According to PBE+U, Rb2KVF7 (P4/mbm) has a formation enthalpy of -3.11 eV per atom.
According to DFT (PBEsol), CsCl-type FeTi has a calculated band gap Eg of 0.00 eV. As measured, it has a band gap of 0 eV (CsCl type, a metal, no gap).
At the DFT (PBE) level, Lu2Cu9Cr3As7 (Pm) shows a mean atomic volume of 15.5 Å³/atom.
At the DFT-LDA level, ordered CuInS0.5Se1.5 (C2) shows a formation enthalpy of -0.47 eV per atom.
According to DFT (PBEsol), L12 PtNi3 (Pm-3m) (at 8 GPa) has a total magnetic moment per atom of 0.58 Bohr magnetons per atom. Experiment gives PtNi3 (Cu3Au type, Pm-3m) at ambient pressure a saturation moment per atom of 0.415 μB (0 K, ordered state).
According to DFT (PBE), MnZnCl2Br2 (C2/m) has a total magnetic moment per atom of 0.83 Bohr magnetons per atom.
At the r2SCAN+D3(BJ) level, silicon (Si) (Pm-3m) (+1% biaxial strain in the (111) plane) shows a calculated band gap Eg of 0.00 eV. As measured, unstrained Si (adamantine, Fd-3m) has a band gap of 1.12 eV (300 K).
According to DFT-LDA, TiO2(B) (C2/m) (-1.5% biaxial strain in the (001) plane) has an electron band mass of 1.76 m_0. When unstrained TiO2 (anatase, I41/amd) is measured, the electron mass is 1 m_e (smallest effective mass, slightly oxygen-deficient).
According to DFT-LDA, InV2CoH6 (Amm2) has a density ρ of 6.383 g cm⁻³, a mean nearest-neighbour distance of 1.695 angstrom, an a-axis length of 4.466 angstrom, a lattice constant b of 3.168 angstrom, a lattice parameter c of 10.36 angstrom and a ⟨dNN⟩ (In site, 7-fold coordination) of 2.325 angstrom.
At the PET-OMAD-S (machine-learned potential) level, Y5Pb3 (P63/mcm) (+3% biaxial strain in the (10-10) plane) shows an E_strain of 16.71 meV per atom and a mean in-plane normal stress in the tension-positive convention of 2.997 GPa.
At the DFT-LDA level, K3HI2 (P4/mmm) (on the lattice of Rb3HI2) shows an electron band mass of 0.44 m_0.
At the HSE06@PBE level, ordered MoSe1.5Te0.5 (P3m1) (P3m1 order with 6% unlike pairs) shows a calculated band gap Eg of 1.00 eV. Experimentally, MoSe1.5Te0.5 (alloy, P63/mmc) has an optical gap of 1.42 eV (1 layer, photoluminescence peak).
At the DFT (PBE) level, AlCu (R-3m) shows a density of states within about 0.2 eV of the Fermi energy of 0.309 states/eV per atom and an avg. Fermi velocity vF of 9.868 10⁵ m/s.
According to DFT (PBEsol), GaBO2Te (Cc) has a calculated smallest valence-to-conduction band gap at the same k-point of 1.129 eV.
At the DFT (PBE) level, CaMgH4 (P21/m) (-1.5% biaxial strain in the (010) plane) shows an E_strain of 1.327 meV per atom and a mean in-plane normal stress in the tension-positive convention of -1.168 GPa.
According to SevenNet-0 (machine-learned potential), PbZrS2F2 (P4mm) has a mean atomic volume of 17.4 Å³/atom.
At the HSE06 hybrid DFT level, cubic perovskite lead metagermanate shows a calculated smallest valence-to-conduction band gap at the same k-point of 2.971 eV.
According to rev-vdW-DF2, a free-standing 2D crystal of Zr3Se4Te2 (on the lattice of Pt3Se4Te2) has a mean nearest-neighbour distance of 2.747 angstrom, a thickness between the outermost atoms of 16.06 angstrom and a ⟨dNN⟩ (Zr site, 6-fold coordination) of 2.774 angstrom.
At the r2SCAN meta-GGA level, Pb4Ni2W2O13 (Imm2) shows a maximum site-projected spin moment of 1.750 μ_B.
At the DFT (PBE) level, Eu3FeO (Pm-3m) (-1% biaxial strain in the (110) plane) shows a mean atomic volume of 23.8 Å³/atom.
At the DFT (PBEsol) level, lanthanum hexaboride (LaB6) (Pm-3m) (+3% biaxial strain in the (001) plane, other dimensions held) shows a mean nearest-neighbour distance of 1.889 angstrom, a d_min(B–first shell) of 1.653 angstrom and a maximum first-shell bond length around boron of 1.801 angstrom.
At the r2SCAN meta-GGA level, KAgO (R3m) shows a density of states within about 0.4 eV of the Fermi energy of 0.247 states/eV per atom.
At the r2SCAN meta-GGA level, ordered LiTa0.5Nb0.5O3 (Fm-3m) (at 7.5 GPa) shows an a-axis length of 7.778 angstrom, a density ρ of 5.417 g cm⁻³, a mean nearest-neighbour distance of 2.104 angstrom, a d_min(Li–first shell) of 2.750 angstrom, a maximum first-shell bond length around lithium of 2.750 angstrom and a volumetric change of -3.306 %.
At the rev-vdW-DF2 level, CdSnSbBi (Pmm2) (-3% biaxial strain in the (100) plane) (remark: doubtful) shows an E_strain of 7.413 meV per atom.